Calculated properties

NdPt3 [Pm-3m]; r²SCAN; ΔEf -0.92 eV atom⁻¹
Th2S3-type dititanium trioxide; HSE06; magnetization M 0.00 μB/atom
monoclinic SiAsN3 [P21]; r²SCAN+rVV10; magnetization M 0.00 μB/atom
1T-zirconium disulphide; rev-vdW-DF2; magnetization M 0.00 μB/atom
CaMg40Zn7N32 [Imm2]; r²SCANh; average volume per atom 12.2 Å³ per atom
tetragonal Hf4NiGa intermetallic [P4/mcc], (1 1 1) face, treated as non-magnetic; PBEsol; surface energy per unit area 2.15 J m-2
HfRuB2 [Pnma]; r²SCAN; average volume per atom 11.2 Å³ per atom
tetragonal Ti3Ge (titanium germanide) [I-4]; r²SCAN (remark: the magnetic order is undecided); max. atomic moment 0.39 μB; magnetisation μ0M 0.00 T; unsigned degree of spin polarisation at EF 0.00 %; energy advantage of parallel spin alignment over the best alternative arrangement -3 meV per magnetic atom
monoclinic Ca4Al2Si2O11 [C2]; HSE06; calculated E_gap 6.58 eV
CaMg3Si4O12 [C2]; HSE06; calculated E_gap 6.73 eV
monoclinic Si6O11(C4H10N2)(OH)2 [C2/c]; HSE06; calculated Eg^dir 5.40 eV; mass density 1.76 g cm⁻³; ΔE vs. competing phases 48 meV/atom
orthorhombic Ca2Cu2Sn3 intermetallic [Cmcm]; r²SCAN+rVV10; average volume per atom 22.7 Å³ per atom
Ho2NBr2 [R-3m]; r²SCAN+rVV10; compression modulus 47 GPa
cubic Ba12Ga3O4 (barium gallium oxide) [Im-3], (1 1 0) face; r²SCAN (remark: on the first side of (110), nearest to Ba); DFT-r2SCAN reaction barrier for H2 dissociation starting from the free molecule and clean surface 0.049 eV; TS energy for H2 bond scission calculated with the r2SCAN meta-GGA 0.05 eV
Sr3Mg8Cd(PO4)8 [P-3], no spin; PBE0; calculated E_gap 7.24 eV
CuInTe2 [I-42d]; HSE06; average volume per atom 30.6 Å³ per atom; vs lab value: volume 29.33 Å³/atom (diffraction)
Zn6GeSi2Se12 [I-42m], neutral Se vacancy; r²SCAN; net magnetic moment of the vacancy supercell relative to the pristine supercell 0.00 μB
tetragonal MgAl2SiN4 [I-42m]; r²SCAN+rVV10; mass density 3.22 g cm⁻³; ΔE vs. competing phases 42 meV/atom; cohesive energy (E_coh) 5.67 eV atom⁻¹
orthorhombic Ti2TaC3 (titanium tantalum carbide) [Immm]; r²SCAN; mean linear thermal expansion coefficient at 300 K within the full quasi-harmonic approximation (r2SCAN) 5.9 10⁻⁶/K; degree of cancellation of the positive thermal expansivity contribution by negative-γ phonon modes at T = 300 K (r2SCAN meta-GGA) 0.00 %
monoclinic MoAs2O7 [P21/c]; r²SCAN; high-frequency dielectric constant ε∞ 3.53
rhombohedral Mg2TeI2 [R-3m], start: r²SCAN; G₀W₀@r²SCAN; minimum direct gap from r²SCAN-based G₀W₀ 3.98 eV; Eg,dir − Eg (G0W0 on r2SCAN) 0.86 eV
hexagonal Zr4AlC3 (zirconium aluminum carbide) [P63/mmc], pH: 7; a Pourbaix diagram (r²SCAN, with tabulated energies of ions and oxides); ΔG_pbx (pH 7, 1.23 V) 7.19 eV atom⁻¹; fraction of atoms, not counting oxygen and hydrogen, that pass into solution or the gas phase at pH 7 and a potential of 1.23 V 38 %; volume of O-bearing solid corrosion products normalized to the volume of material consumed (pH 7, 1.23 V) 1.5
tetragonal Fe3Ni12Ge (iron nickel germanide) [P4/mmm]; r²SCAN; shear modulus G 103 GPa; modulus of elasticity 265 GPa
α-distrontium diphosphate; r²SCAN+rVV10; calculated E_gap 5.79 eV